1. 2H-GaSb: PET-MAD-S 1.6+D3(BJ) (machine-learned potential) elastic stiffness constant C44 26.54 GPa, Poisson's ratio (Hill) 0.246, empirical Vickers hardness estimate 4.757 GPa, polycrystalline longitudinal sound velocity 4.091 km/s, polycrystalline shear wave velocity 2.373 km/s, Θ_D (elastic) 256.9 K; vs measured: GaSb (F-43m): longitudinal speed of sound 4.26 km/s (298 K), transverse speed of sound 2.52 km/s; GaSb (zincblende, F-43m): Poisson's ratio 0.31, hardness 450 kgf/mm², or 4.41 GPa, Debye temperature 274 K (200 K, calorimetric)
2. wurtzite BN: PET-MAD-S 1.6 (machine-learned potential) elastic stiffness constant C44 316.3 GPa, Poisson's ratio (Hill) 0.116, empirical Vickers hardness estimate 56.77 GPa, polycrystalline longitudinal sound velocity 15.73 km/s, polycrystalline shear wave velocity 10.37 km/s, Θ_D (elastic) 1871 K; vs measured: Knoop hardness 33.3 GPa (Knoop microhardness), longitudinal speed of sound 16000 m/s (wurtzite, orientational average, inelastic X-ray scattering), transverse speed of sound 11450 m/s, or 11.45 km/s (wurtzite, orientational average, inelastic X-ray scattering), Debye temperature 1400 K (wurtzite, 300 K); BN (cubic, F-43m): Poisson's ratio 0.15
3. ordered Mg0.5Zn0.5O (I-42d): PET-OMat-S (machine-learned potential) elastic stiffness constant C44 69.43 GPa
4. ordered RuGe0.25Si0.75 (R3): PET-OMat-S (machine-learned potential) elastic stiffness constant C44 74.40 GPa
5. LiMgSb (P4/nmm): PET-OMat-S (machine-learned potential) elastic stiffness constant C44 12.18 GPa
6. alpha-Ga2O3 (R-3c): PET-MAD-S 1.6 (machine-learned potential) elastic stiffness constant C44 82.19 GPa
7. W (Im-3m): revPBE elastic stiffness constant C44 137.7 GPa, Poisson's ratio (Hill) 0.291, polycrystalline longitudinal sound velocity 5.135 km/s, polycrystalline shear wave velocity 2.786 km/s, Θ_D (elastic) 364.5 K; vs measured: C44 161 GPa (cubic, single crystal, 298 K, adiabatic), Poisson's ratio 0.28 (wire), longitudinal speed of sound 5410 m/s (polycrystal, drawn), transverse speed of sound 2.89 km/s (ultrasonic), Debye temperature 400 K (low-temperature value)
8. F6LiRb2Rh (P-3m1): PET-MAD-S 1.6 (machine-learned potential) elastic stiffness constant C44 4.10 GPa, Poisson's ratio (Hill) 0.333
9. N3NbTa2 (P-6m2): PET-OMAD-S (machine-learned potential) elastic stiffness constant C44 184.6 GPa
10. Al2BaHfO6 (P4/mmm): PET-OMat-S (machine-learned potential) elastic stiffness constant C44 131.6 GPa, Poisson's ratio (Hill) 0.246, polycrystalline longitudinal sound velocity 6.862 km/s, polycrystalline shear wave velocity 3.982 km/s, Θ_D (elastic) 596.8 K
11. Ca2OS (P4/mmm): SevenNet-0 (machine-learned potential) elastic stiffness constant C44 40.85 GPa, Poisson's ratio (Hill) 0.225, polycrystalline longitudinal sound velocity 6.789 km/s, polycrystalline shear wave velocity 4.042 km/s, Θ_D (elastic) 497.2 K
12. ordered Mg0.25Cd0.75 (Pm-3m): DFT-PBEsol elastic stiffness constant C44 9.65 GPa, Poisson's ratio (Hill) 0.400, polycrystalline longitudinal sound velocity 3.177 km/s, polycrystalline shear wave velocity 1.298 km/s, Θ_D (elastic) 159.7 K
13. AgCoGe2La (I-4m2): PET-OMat-S (machine-learned potential) elastic stiffness constant C44 56.31 GPa
14. LuPtSn2 (P4/mmm): PET-OMat-S (machine-learned potential) elastic stiffness constant C44 36.47 GPa, Poisson's ratio (Hill) 0.363, polycrystalline longitudinal sound velocity 3.416 km/s, polycrystalline shear wave velocity 1.583 km/s, Θ_D (elastic) 190.7 K
15. Al2InPt (P-3m1): PET-OMAD-S (machine-learned potential) elastic stiffness constant C44 16.31 GPa, Poisson's ratio (Hill) 0.342, polycrystalline longitudinal sound velocity 3.921 km/s, polycrystalline shear wave velocity 1.923 km/s, Θ_D (elastic) 236.3 K
16. CuPdSn2 (P3m1): MACE-MPA-0 (machine-learned potential) elastic stiffness constant C44 37.04 GPa, Poisson's ratio (Hill) 0.371, polycrystalline longitudinal sound velocity 3.647 km/s, polycrystalline shear wave velocity 1.652 km/s, Θ_D (elastic) 204.0 K
17. B2 ScCd (Pm-3m): DFT (LDA) elastic stiffness constant C44 67.23 GPa, Poisson's ratio (Hill) 0.312, polycrystalline longitudinal sound velocity 4.586 km/s, polycrystalline shear wave velocity 2.399 km/s, Θ_D (elastic) 293.1 K
18. B2 RuTi: DFT-PBEsol elastic stiffness constant C44 93.88 GPa, Poisson's ratio (Hill) 0.286, polycrystalline longitudinal sound velocity 6.680 km/s, polycrystalline shear wave velocity 3.657 km/s, Θ_D (elastic) 502.3 K
19. Mo: DFT-r2SCAN elastic stiffness constant C44 104.7 GPa, Poisson's ratio (Hill) 0.302, polycrystalline longitudinal sound velocity 6.591 km/s, polycrystalline shear wave velocity 3.510 km/s, Θ_D (elastic) 466.4 K; vs measured: C44 109.2 GPa (bcc, 298 K), Poisson's ratio 0.307, longitudinal speed of sound 6.25 km/s (polycrystal, 295 K), transverse speed of sound 3350 m/s (298 K), Debye temperature 450 K (calorimetric, low-temperature limit)
20. Se2Sn3Te (P-3m1): DFT-PBE elastic stiffness constant C44 42.82 GPa, Poisson's ratio (Hill) 0.244, polycrystalline longitudinal sound velocity 3.709 km/s, polycrystalline shear wave velocity 2.157 km/s, Θ_D (elastic) 230.7 K
21. rock-salt BiY (Fm-3m): DFT-PBE elastic stiffness constant C44 20.36 GPa
22. CNNbTa (P3m1): PET-OMat-S (machine-learned potential) elastic stiffness constant C44 119.0 GPa
23. ordered In0.5GaAl0.5S3 (R3): SevenNet-0 (machine-learned potential) elastic stiffness constant C44 15.08 GPa, Poisson's ratio (Hill) 0.383, polycrystalline longitudinal sound velocity 4.927 km/s, polycrystalline shear wave velocity 2.148 km/s, Θ_D (elastic) 268.9 K
24. Al2Co2Cu (P3m1): MACE-MPA-0 (machine-learned potential) elastic stiffness constant C44 41.73 GPa, Poisson's ratio (Hill) 0.328, polycrystalline longitudinal sound velocity 5.690 km/s, polycrystalline shear wave velocity 2.876 km/s, Θ_D (elastic) 404.5 K
25. NbO6Sr2Ti (P4/mmm): MACE-MPA-0 (machine-learned potential) elastic stiffness constant C44 76.33 GPa, Poisson's ratio (Hill) 0.278, polycrystalline longitudinal sound velocity 7.461 km/s, polycrystalline shear wave velocity 4.138 km/s, Θ_D (elastic) 583.8 K
26. InP (P63mc), in the unit cell of InAs: DFT-PBE (remark: doubtful) elastic stiffness constant C44 22.82 GPa, Poisson's ratio (Hill) 0.185, polycrystalline longitudinal sound velocity 4.088 km/s, polycrystalline shear wave velocity 2.542 km/s, Θ_D (elastic) 270.0 K; vs measured: unstrained InP (F-43m): Poisson's ratio 0.36, longitudinal speed of sound 4.99 km/s; unstrained InP (zincblende, F-43m): transverse speed of sound 3.1 km/s (300 K), Debye temperature 321 K (0 K)
27. Hg6S7Zn (I-4m2): Stillinger-Weber (force field) elastic stiffness constant C44 22.68 GPa
28. CdPt3 (Pm-3m): DFT-r2SCAN elastic stiffness constant C44 76.89 GPa, Poisson's ratio (Hill) 0.376, polycrystalline longitudinal sound velocity 4.011 km/s, polycrystalline shear wave velocity 1.791 km/s, Θ_D (elastic) 238.1 K
29. CaHf2O6Pb (P4/mmm): MACE-MPA-0 (machine-learned potential) elastic stiffness constant C44 62.56 GPa, Poisson's ratio (Hill) 0.289, polycrystalline longitudinal sound velocity 5.830 km/s, polycrystalline shear wave velocity 3.177 km/s, Θ_D (elastic) 437.1 K
30. NbP (I41md): DFT-PBEsol elastic stiffness constant C44 106.0 GPa, Poisson's ratio (Hill) 0.265, polycrystalline longitudinal sound velocity 7.319 km/s, polycrystalline shear wave velocity 4.136 km/s, Θ_D (elastic) 548.9 K; vs measured: C44 109 GPa (tetragonal non-centrosymmetric, single crystal, 77 K, ultrasound pulse-echo)
31. wurtzite CdTe (P63mc): Stillinger-Weber (force field) elastic stiffness constant C44 18.19 GPa, Poisson's ratio (Hill) 0.297, polycrystalline longitudinal sound velocity 3.435 km/s, polycrystalline shear wave velocity 1.844 km/s, Θ_D (elastic) 189.3 K; vs measured: CdTe (F-43m): Poisson's ratio 0.4, Debye temperature 160 K (calorimetric, limit T to 0 K); CdTe (zincblende, F-43m): longitudinal speed of sound 3.4 km/s (300 K), transverse speed of sound 1.7 km/s (300 K)
32. As2Ga3Sb (I-4m2): DFT-PBE (remark: doubtful) elastic stiffness constant C44 42.07 GPa, Poisson's ratio (Hill) 0.253, empirical Vickers hardness estimate 4.988 GPa, polycrystalline longitudinal sound velocity 4.410 km/s, polycrystalline shear wave velocity 2.537 km/s, Θ_D (elastic) 283.4 K